formula & symmetry & system & functional & remark & result & lab value \\
\hline
Sn₂VS₄Te₂ & No. 8 & - & rev-vdW-DF2 & - & density ρ 5.081 g/cc; average nearest-neighbor distance 2.529 angstrom; cell length a 13.20 angstrom; lattice parameter b 3.696 angstrom; lattice parameter c 9.238 angstrom; angle between the a and c axes of the conventional cell 103.1 ° & - \\
Mo₃Ti₂Se₇Te₃ & No. 156 & - & r2SCAN+rVV10 & - & density ρ 6.450 g/cc; average nearest-neighbor distance 2.585 angstrom; cell length a 3.478 angstrom; lattice parameter c 32.42 angstrom; average distance from the Mo site to its 6 nearest neighbors 2.623 angstrom & - \\
Co₇Ir & No. 139 & - & DFT (PBEsol) & - & density ρ 11.28 g/cc; average nearest-neighbor distance 2.409 angstrom; cell length a 4.071 angstrom; lattice parameter c 10.74 angstrom; average distance from the Co site to its first coordination shell 2.547 angstrom & - \\
V₅WFe₄ & No. 123 & - & DFT (PBEsol) & - & density ρ 9.133 g/cc; average nearest-neighbor distance 2.491 angstrom; cell length a 2.914 angstrom; average distance from the W site to its 8 nearest neighbors 2.580 angstrom & - \\
MnFe₉CoPt & No. 139 & ordering with I4/mmm symmetry, 0% of pairs unlike & r2SCAN meta-GGA & - & density ρ 9.171 g/cc; average nearest-neighbor distance 2.476 angstrom; cell length a 5.822 angstrom; lattice parameter c 17.34 angstrom & - \\
PbSnZn2S4 & R3m & - & DFT (PBEsol) & - & density ρ 6.097 g/cc; average nearest-neighbor distance 2.664 angstrom; cell length a 3.798 angstrom; lattice parameter c 38.26 angstrom; average distance from the S site to its 6 nearest neighbors 2.719 angstrom & - \\
NbCu2Al & P63/mmc & - & r2SCAN meta-GGA & - & density ρ 7.229 g/cc; average nearest-neighbor distance 2.517 angstrom; cell length a 4.086 angstrom; lattice parameter c 7.846 angstrom; average distance from the Nb site to its 8 nearest neighbors 2.669 angstrom & - \\
Sc₅In₃ & No. 139 & - & DFT (PBEsol) & - & density ρ 5.374 g/cc; average nearest-neighbor distance 3.084 angstrom; cell length a 4.452 angstrom; lattice parameter c 17.75 angstrom; smallest separation between any indium atom and another atom 3.063 angstrom & - \\
SrNa2S2 & I4/mmm & - & DFT (PBEsol) & - & density ρ 2.921 g/cc; average nearest-neighbor distance 2.831 angstrom; cell length a 4.015 angstrom; lattice parameter c 13.95 angstrom; average distance from the Na site to its 8 nearest neighbors 2.778 angstrom & - \\
SrCaAgMg & P21/m & - & DFT (PBEsol) & - & density ρ 3.516 g/cc; average nearest-neighbor distance 3.037 angstrom & - \\
Y₃Cu₄Al₂ & No. 12 & - & r2SCAN meta-GGA & - & density ρ 5.572 g/cc; average nearest-neighbor distance 2.640 angstrom; cell length a 10.66 angstrom; lattice parameter b 4.273 angstrom; lattice parameter c 8.190 angstrom; angle between the a and c axes of the conventional cell 113.3 ° & - \\
BaNa4Y4 & I4/mmm & - & DFT (PBEsol) & - & density ρ 3.177 g/cc; average nearest-neighbor distance 3.442 angstrom; cell length a 12.68 angstrom; lattice parameter c 3.801 angstrom; average distance from the Na site to its 12 nearest neighbors 3.677 angstrom & - \\
TaS2 & P21/c & - & r2SCAN meta-GGA & - & density ρ 6.676 g/cc; average nearest-neighbor distance 2.369 angstrom; cell length a 6.808 angstrom; lattice parameter b 5.978 angstrom; lattice parameter c 6.842 angstrom; angle between the a and c axes of the conventional cell 118.9 ° & TaS2 (hexagonal): density 6.86 g/cm³ (298 K) \\
Be₃PbS₄ & No. 215 & - & DFT (PBEsol) & - & density ρ 4.056 g/cc; average nearest-neighbor distance 2.255 angstrom; cell length a 5.294 angstrom; average distance from the Pb site to its 4 nearest neighbors 2.656 angstrom & - \\
AgPt2CoAl4 & Cmmm & - & r2SCAN meta-GGA & - & density ρ 9.842 g/cc; average nearest-neighbor distance 2.575 angstrom; cell length a 6.335 angstrom; lattice parameter b 8.478 angstrom; lattice parameter c 4.178 angstrom; average distance from the Ag site to its 12 nearest neighbors 2.783 angstrom & - \\
Ta2In3 & P4/m & - & r2SCAN meta-GGA & - & density ρ 11.79 g/cc; average nearest-neighbor distance 2.883 angstrom; cell length a 6.615 angstrom; lattice parameter c 4.547 angstrom; average distance from the Ta site to its 12 nearest neighbors 3.042 angstrom & - \\
PrAg₂Ga₂ & No. 139 & - & DFT (PBEsol) & - & density ρ 8.343 g/cc; average nearest-neighbor distance 2.661 angstrom; cell length a 4.317 angstrom; lattice parameter c 10.60 angstrom; average distance from the Pr site to its 16 nearest neighbors 3.350 angstrom & - \\
Ir₃Fe₃Cu₂ & No. 65 & - & r2SCAN meta-GGA & - & density ρ 13.96 g/cc; average nearest-neighbor distance 2.584 angstrom; cell length a 7.091 angstrom; lattice parameter b 7.639 angstrom; lattice parameter c 3.825 angstrom; average distance from the Ir site to its 12 nearest neighbors 2.644 angstrom & - \\
B2 HfIr & Pm-3m & - & r2SCAN meta-GGA & - & density ρ 17.72 g/cc; average nearest-neighbor distance 2.826 angstrom; cell length a 3.263 angstrom; average distance from the Hf site to its 8 nearest neighbors 2.826 angstrom & a = 3.21 Å (CsCl type) \\
RuCo2NiAl2 & P3m1 & - & DFT (PBEsol) & - & density ρ 7.872 g/cc; average nearest-neighbor distance 2.436 angstrom; cell length a 4.040 angstrom; lattice parameter c 4.948 angstrom; average distance from the Al site to its 14 nearest neighbors 2.638 angstrom & - \\
TaSn₃Te₈ & No. 164 & - & r2SCAN+D3(BJ) & - & density ρ 6.869 g/cc; average nearest-neighbor distance 2.908 angstrom; cell length a 4.017 angstrom; lattice parameter c 26.95 angstrom; average distance from the Te site to its 3 nearest neighbors 2.908 angstrom & - \\
MoWO₅ & No. 38 & - & r2SCAN meta-GGA & - & density ρ 6.471 g/cc; average nearest-neighbor distance 1.898 angstrom; cell length a 3.790 angstrom; lattice parameter b 3.744 angstrom; lattice parameter c 13.01 angstrom; average distance from the Mo site to its first coordination shell 1.895 angstrom & - \\
WN & F-43m & - & DFT (PBEsol) & - & density ρ 13.26 g/cc; average nearest-neighbor distance 2.004 angstrom; cell length a 4.628 angstrom; smallest separation between any tungsten atom and another atom 2.004 angstrom & WN (phase not stated): density 15940 kg/m³ \\
CuAgGa₂Se₄ & No. 42 & - & r2SCAN meta-GGA & - & density ρ 5.584 g/cc; average nearest-neighbor distance 2.442 angstrom & - \\
SbAs & C2/c & - & r2SCAN+D3(BJ) & - & density ρ 6.142 g/cc; average nearest-neighbor distance 2.608 angstrom; cell length a 9.001 angstrom; lattice parameter b 8.012 angstrom; lattice parameter c 7.050 angstrom; angle between the a and c axes of the conventional cell 123.2 ° & SbAs (allemontite, R-3m): density 6.15 g/cm³ \\
InMoN₂ & No. 166 & - & r2SCAN meta-GGA & - & density ρ 7.511 g/cc; average nearest-neighbor distance 2.264 angstrom; cell length a 2.992 angstrom; lattice parameter c 20.43 angstrom; average distance from the In site to its 6 nearest neighbors 2.849 angstrom & - \\
β-Ti & - & - & r2SCAN meta-GGA & - & density ρ 4.618 g/cc; average nearest-neighbor distance 2.817 angstrom; cell length a 3.253 angstrom; average distance from the Ti site to its 8 nearest neighbors 2.817 angstrom & density 4.32 g/cm³ (β, high-temperature phase, measurement temperature unclear), a = 3.307 Å (β (bcc), above 900 °C) \\
Co₂InAg₃Au₄ & No. 38 & - & r2SCAN meta-GGA & not the ground state & density ρ 13.40 g/cc; average nearest-neighbor distance 2.779 angstrom; cell length a 4.117 angstrom; lattice parameter b 4.123 angstrom; lattice parameter c 19.63 angstrom; average distance from the Au site to its 13 nearest neighbors 2.901 angstrom & - \\
SrGeN₂O₈ & No. 12 & - & r2SCAN meta-GGA & - & density ρ 4.064 g/cc; average nearest-neighbor distance 1.512 angstrom; cell length a 7.438 angstrom; lattice parameter b 4.816 angstrom; lattice parameter c 7.271 angstrom; angle between the a and c axes of the conventional cell 97.20 ° & - \\
MgGeBi₂ & No. 123 & - & r2SCAN meta-GGA & - & density ρ 8.254 g/cc; average nearest-neighbor distance 3.248 angstrom; cell length a 3.950 angstrom; lattice parameter c 6.639 angstrom; average distance from the Ge site to its 10 nearest neighbors 3.264 angstrom & - \\
Pd₄CuIn & No. 216 & - & DFT (PBEsol) & - & density ρ 10.38 g/cc; average nearest-neighbor distance 2.721 angstrom; cell length a 7.284 angstrom; average distance from the Pd site to its 6 nearest neighbors 2.575 angstrom & - \\
ZnCu₂GeSe₄ & No. 82 & - & HSE06 hybrid DFT & - & density ρ 5.461 g/cc; average nearest-neighbor distance 2.409 angstrom; cell length a 5.636 angstrom; lattice parameter c 11.12 angstrom; average distance from the Zn site to its 4 nearest neighbors 2.461 angstrom & a = 5.607, c = 11.04 Å (powder XRD); ZnCu2GeSe4 (tetragonal): density 5.54 g/cm³ (calculated from lattice parameters) \\